| Formula | Space group | Case | Functional | Remark | Result | measured |
|---|---|---|---|---|---|---|
| SiS | C2/m, No. 12 | - | r²SCAN+rVV10 | - | calculated min. direct gap 0.573 eV | - |
| Mg3YTe4 | Cmmm | +2% biaxial strain in the (001) plane | GGA-PBEsol | - | near-Fermi-level density of states (DOS, window half-width ≈ 0.2 eV) 0.368 states/eV per atom; E_strain 5.643 meV/atom; ⟨σ_∥⟩ (tension positive) 1.773 GPa | - |
| Fe3Tl2B2 | Cmmm | - | SCAN+rVV10 | - | near-Fermi-level density of states (DOS, window half-width ≈ 0.2 eV) 0.457 states/eV per atom; DOS spin polarization near E_F -28.68 %; highest spin magnetic moment among all atomic sites 2.997 Bohr magnetons | - |
| Cd8S5Se2Te | P3m1, No. 156 | - | HSE | - | enthalpy of formation -0.70 eV/atom | - |
| Cu4P2O9 | Pnma, No. 62 | - | HSE | - | highest spin magnetic moment among all atomic sites 0.779 Bohr magnetons | - |
| In2Au2Sn | P3m1, No. 156 | - | GGA-PBEsol | - | mean atomic volume 23.8 A^3/atom | - |
| BiNbO4 | P2/c, No. 13 | - | HSE06+BSE | - | index of refraction at 589 nm (excitons included) 2.753 | - |
| C3H12GaN | R3m, No. 160 | under 8 GPa | r²SCAN+D4 | doubtful | hole effective mass (harmonic mean over directions) 0.996 m0 | - |
| NaBe2Zn2P3 | R-3m, No. 166 | R-3m chemical order, 100% hetero-pairs | PET-OMat-S+D3(BJ) (machine-learned potential) | - | enthalpy of formation -0.24 eV/atom | - |
| 1T-PdSe2 | - | - | HSE06+D3(BJ) | - | calculated E_gap 0.00 eV | PdSe2 (layered pentagonal, Pbca): band gap = 0.49 eV (300 K, photoconductor spectral response) |
| C6Cl6 | P21/c | - | r²SCAN+D3(BJ) | - | average distance from the Cl site to the atoms in its nearest-neighbour shell 1.709 Å | - |
| Mg3InHf4Co6 | Pm | - | r²SCAN | - | mean atomic volume 16.1 A^3/atom | - |
| WC | Fm-3m | on the lattice of TaC | r²SCAN | - | near-Fermi-level density of states (DOS, window half-width ≈ 0.2 eV) 0.561 states/eV per atom | - |
| Y2ZnSb4 | P-4m2 | - | GGA-PBEsol | - | near-Fermi-level density of states (DOS, window half-width ≈ 0.2 eV) 0.338 states/eV per atom | - |
| BaAlInPo4 | I222, No. 23 | - | SOGGA | - | mean atomic volume 36.4 A^3/atom | - |
| Cs2LiCrH6 | P-3m1, No. 164 | - | DFT-LDA | doubtful: it includes the strain energy of another functional's geometry | enthalpy of formation -0.41 eV/atom | - |
| Cs2PbZn2S4 | C2/m | +0.8% biaxial strain in the (001) plane | revPBE0 | - | calculated E_gap 3.06 eV | - |
| Ti4N3 | I4/mmm, No. 139 | under 7.5 GPa | r²SCAN | - | calculated E_gap 0.00 eV | - |
| HfZrSnO6 | I4mm, No. 107 | - | r²SCAN+rVV10 | doubtful: it includes the strain energy of another functional's geometry | enthalpy of formation -3.13 eV/atom | - |
| KHgF3 | Pm-3m, No. 221 | - | vdW-DF3-opt2 | - | mean atomic volume 18.7 A^3/atom | KHgF3 (Cmmm): volume = 17.15 Å³/atom (diffraction) |
| TiBi2FeO6 | R-3, No. 148 | - | PET-OMat-S (machine-learned potential) | - | K_0 100 GPa | - |
| Ti2Co7 | Fmmm | - | r²SCAN | doubtful | enthalpy of formation -0.18 eV/atom | - |
| BaSr2MgTe4 | P2/m, No. 10 | - | r²SCAN | - | K_0 36 GPa | - |
| W2FeB2 | P4/mbm, No. 127 | - | DFT-LDA | - | total magnetic moment per atom 0.31 μB per atom | - |
| Ca3Mg | Cmcm, No. 63 | - | r²SCAN | - | mean atomic volume 38.3 A^3/atom | - |
| Ru2Ta2C3 | C2/m, No. 12 | - | GGA-PBEsol | - | frequency of the lowest Γ-point optical mode (negative values denote imaginary frequencies) 123.5 cm-1 | - |
| Cd2GeO4 | Pbam, No. 55 | - | SevenNet-l3i5 (machine-learned potential) | - | frequency of the lowest Γ-point optical mode (negative values denote imaginary frequencies) 74.39 cm-1 | - |
| Fe4Pd3Ni | I4/mmm, No. 139 | biaxially strained by +0.8% in the (001) plane | SevenNet-l3i5 (machine-learned potential) | - | mean atomic volume 13.5 A^3/atom | - |
| Cd2Mn2SSe3 | P1, No. 1 | uniaxial [001] strain of -1.2% | GGA-PBEsol | - | calculated E_gap 1.10 eV | - |
| CsLuCl2Br2 | R3m, No. 160 | under 1 GPa | HSE06@PBE | - | calculated E_gap 5.66 eV | - |
| LaIr2Ga2 | P4/nmm, No. 129 | - | HSE | - | enthalpy of formation -0.86 eV/atom | - |
| CuS2O7 | P-1, No. 2 | - | mBJ | - | total magnetic moment per atom 0.10 μB per atom | - |